In the lab, Al4Ba (I4/mmm) shows a formation enthalpy of -28 kcal/mol (298 K). Al$_{4}$Ba (I4/mmm) was studied in PBEsol, where its energy of formation equals -0.25 eV per atom. Within r2SCAN+rVV10, lanthanum sesquicarbide (C2/m) is found to have an energy of formation of -0.30 eV per atom. AlNb$_{6}$Te (Pm$\bar{3}$) was studied in r2SCAN, where its energy of formation equals -0.27 eV per atom. Within r2SCAN, I$_{2}$InK (R$\bar{3}$m) is found to have an energy of formation of -1.10 eV per atom. Within r2SCAN+rVV10, H$_{4}$O$_{4}$PbSn (C2) is found to have an energy of formation of -1.13 eV per atom. Within HSE06+D3, BeF$_{4}$H$_{2}$Zn$_{2}$ (C2) is found to have an energy of formation of -1.87 eV per atom. Within PBEsol, Cl$_{6}$CsK$_{2}$Tb (R3) is found to have an energy of formation of -2.19 eV per atom. CSb$_{3}$Zr$_{5}$ (P6$_{3}$/mcm) was studied in r2SCAN, where its energy of formation equals -0.88 eV per atom. Within r2SCAN, CuInPt$_{2}$ (P4/mmm) is found to have an energy of formation of -0.36 eV per atom. Within r2SCAN, B$_{2}$CaRh$_{2}$ (Fddd) is found to have an energy of formation of -0.70 eV per atom. When AlP (F-43m) is measured, the formation enthalpy is -39.8 kcal/mol (298 K). Within r2SCAN+rVV10, B3 aluminum phosphide is found to have an energy of formation of -0.73 eV per atom. IrLu$_{2}$SiTe (R3m) was studied in r2SCAN, where its energy of formation equals -1.27 eV per atom. Within r2SCAN+rVV10, Be$_{2}$Cl$_{6}$Zn (Ibam) is found to have an energy of formation of -1.58 eV per atom. Within r2SCAN, Mg$_{3}$O$_{4}$Zn (Pmn2$_{1}$) is found to have an energy of formation of -2.56 eV per atom. Measurements on SrZrO3 (Pnma) find a formation enthalpy of -1767.3 kJ/mol (298 K). Within r2SCAN, tetragonal strontium zirconate is found to have an energy of formation of -3.58 eV per atom. ternary skutterudite Ge3Ir2S3 (R-3) was studied in r2SCAN, where its energy of formation equals -0.59 eV per atom. Al$_{4}$MgO$_{7}$ (R$\bar{3}$) was studied in r2SCAN+rVV10, where its energy of formation equals -3.08 eV per atom. Within r2SCAN, CuGeSc (P4/nmm) is found to have an energy of formation of -0.67 eV per atom. Within r2SCAN, Mo$_{3}$O$_{9}$·H$_{2}$O (P1) is found to have an energy of formation of -1.86 eV per atom. F$_{4}$O$_{2}$PbU (C2/m) was studied in r2SCAN, where its energy of formation equals -3.15 eV per atom. Within LDA, BeLaSi (P$\bar{6}$m2) is found to have an energy of formation of -0.54 eV per atom. HgI$_{3}$Rb (Ama2) was studied in r2SCAN+rVV10, where its energy of formation equals -0.85 eV per atom. Within r2SCAN, Li2NiN (P-3m1) is found to have an energy of formation of -0.41 eV per atom. Experiment gives BaCeO3 (Pnma) a formation enthalpy of -1690 kJ/mol, or -3.503 eV/atom (298.15 K, solution calorimetry in HCl + KI). cubic perovskite barium cerate was studied in r2SCAN+rVV10, where its energy of formation equals -3.43 eV per atom.